{"formula": "GaAlW2S8", "sg": "No. 8", "xc": "PBEsol", "volume [Å³/atom]": 18.0}
{"formula": "PbCdN2", "sg": "No. 122", "xc": "PET-MAD-S 1.6 (machine-learned potential)", "formation energy [eV/atom]": 0.56}
{"formula": "Mn4Fe", "sg": "No. 87", "xc": "MEAM (force field)", "remark": "not the ground state", "volume [Å³/atom]": 12.3}
{"formula": "L12 Co3Cr", "xc": "r²SCAN", "net magnetic moment [μB/atom]": 1.14}
{"formula": "Al2W3MoTi6", "sg": "No. 107", "xc": "PBEsol", "bulk modulus [GPa]": 162}
{"formula": "2-manganese tetraphosphide", "sg": "No. 2", "xc": "HSE06", "longest distance from P to its first shell of neighbours [Å]": 2.326}
{"formula": "ScY3O6", "sg": "No. 148", "case": "uniaxial strain ∥ [11-20]: +2%, transverse dimensions constant", "xc": "r²SCAN", "remark": "without LO-TO splitting", "highest zone-center phonon frequency [cm-1]": 618}
{"formula": "Ba2AlGa3Se8", "sg": "Pm", "xc": "PET-OMat-S (machine-learned potential)", "transverse speed of sound in a polycrystal [km/s]": 1.759, "elastic Debye temperature [K]": 186.8}
{"formula": "VAlSr2O6", "sg": "No. 225", "xc": "HLE16", "remark": "doubtful", "hole mass (harmonic mean over directions) [m_e]": 1.332}
{"formula": "ordered MnIn0.5Ga0.5", "sg": "No. 123", "xc": "MS2", "net magnetic moment [μB/atom]": 1.32}
{"formula": "ordered PbSe0.5Te0.5", "sg": "No. 25", "case": "under uniaxial strain of +1.6% in the [010] direction", "xc": "r²SCAN", "volume [Å³/atom]": 33.2}
{"formula": "NiCoIr2", "sg": "No. 12", "xc": "MACE-MPA-0 (machine-learned potential)", "volume [Å³/atom]": 13.0}
{"formula": "InAlSi2O7", "sg": "No. 5", "xc": "AM05", "calculated band gap [eV]": 3.61}
{"formula": "KCsSb2O4", "sg": "No. 5", "xc": "r2SCAN+rVV10", "remark": "doubtful: it includes the strain energy of another functional's geometry", "energy of mixing from CsSbO2 and KSbO2 in the C2/c structure [meV/atom]": 28.82}
{"formula": "Bi2Mn2Ba", "sg": "No. 164", "xc": "r²SCAN", "remark": "not the ground state", "lowest optical phonon at the zone centre (negative if imaginary) [cm⁻¹]": 42.44}
{"formula": "silver aluminum sulfide", "sg": "No. 166", "xc": "PET-OMat-S+D3(BJ) (machine-learned potential)", "volume [Å³/atom]": 19.3, "experiment": "AgAlS2 (P3m1): volume 18.14 Å³/atom (diffraction)"}